[PBE0] LiMgBO3 (C2/c): calculated smallest valence-to-conduction band separation at the same k-point = 7.54 eV, density ρ = 2.63 g/cc, energy relative to the most stable decomposition products = -14 meV/atom
[r2SCAN+rVV10] Ba3CrS5 (P63/mcm): density ρ = 4.71 g/cc, energy relative to the most stable decomposition products = 48 meV/atom, cohesive energy of the solid = 4.77 eV atom⁻¹, N(E_F) = 0.06 per eV per atom
[hybrid DFT (HSE06)] K2MnVF6 (Fm-3m): calculated smallest valence-to-conduction band separation at the same k-point = 3.49 eV
[hybrid DFT (HSE06)] K2HgBr4 (P21): calculated smallest valence-to-conduction band separation at the same k-point = 3.52 eV
[DFT (r2SCAN)] AgTiBS4 (Cmcm): mean atomic volume = 17 Å3/atom
[DFT (r2SCAN)] Cs2CuO2 (Ibam): mean atomic volume = 23 Å3/atom [expt.: Cs2CuO2 (I4/mmm): volume = 23.03 Å³/atom (diffraction)]
[DFT (r2SCAN)] EuAgBi (Pnma): net magnetic moment μ = 2.3 μB per atom
[r2SCAN+rVV10] Cs4Fe2S5 (P-1): net magnetic moment μ = 0.0 μB per atom
[DFT (PBE)] Rb2SnSi2O7 (R-3m): density ρ = 4.25 g/cc, energy relative to the most stable decomposition products = 28 meV/atom, cohesive energy of the solid = 5.24 eV atom⁻¹
[DFT (r2SCAN)] Sc3Ta2N4 (P-3m1): calculated energy band gap = 0.0 eV
[r2SCAN+rVV10] Bi2MnS4 (C2/m): maximum atomic magnetic moment μ_max = 4.33 μB, volume magnetization μ_0M = 0.00 T, energy advantage of parallel spin alignment over the best alternative arrangement = -16 meV per magnetic atom
[hybrid DFT (HSE06)] Ba3LaCu3NiO8 (C2/c): calculated energy band gap = 2.7 eV
[r2SCAN+rVV10] Tl3BaBr5 (P212121): net magnetic moment μ = 0.0 μB per atom
[r2SCAN+U] Mn2VSbO6 (P1): density ρ = 5.47 g/cc, energy relative to the most stable decomposition products = 17 meV/atom
[r2SCAN+U+V (U and V by linear response)] CoFe2F6 (P42/mnm), element: Fe: band gap calculated with r²SCAN+U+V = 4.35 eV
[r2SCAN+rVV10] Pb4SBr6 (Imm2): mean atomic volume = 30 Å3/atom
[DFT (r2SCAN)] KBCl4 (I-42m): density ρ = 1.93 g/cc, energy relative to the most stable decomposition products = -44 meV/atom, cohesive energy of the solid = 3.58 eV atom⁻¹
[DFT (r2SCAN)] TaGaAl2 (I4/mmm): E_f = -0.3 eV atom⁻¹
[DFT (r2SCAN)] Ti5CuSn3 (P63/mcm): maximum atomic magnetic moment μ_max = 0.65 μB, volume magnetization μ_0M = 0.17 T, unsigned degree of spin polarisation at E_F = 9 %, energy advantage of parallel spin alignment over the best alternative arrangement = 9 meV per magnetic atom
[r2SCAN+rVV10] Ag2HgP2 (Cmcm): mean atomic volume = 21 Å3/atom
[r2SCAN+rVV10] Be(NH2)Br (P2221): calculated monolayer E_g,dir − E_g = 0.00 eV, single-layer E_vac − E_VBM (E_vac − E_F for a metal) = 6.97 eV, vacuum potential step across an isolated monolayer = 0.00 eV, calculated band gap increase from bulk to freestanding monolayer = 0.52 eV, 2D magnetization M_2D of a freestanding layer = 0 μB per nm²
[r2SCAN+U] Cs3Co2Fe3O10 (I-42d): E_f = -1.5 eV atom⁻¹
[DFT (r2SCAN)] TaCo2IrH (P4/mmm): mean atomic volume = 11 Å3/atom
[hybrid DFT (HSE06)] BOF (Amm2): calculated energy band gap = 8.9 eV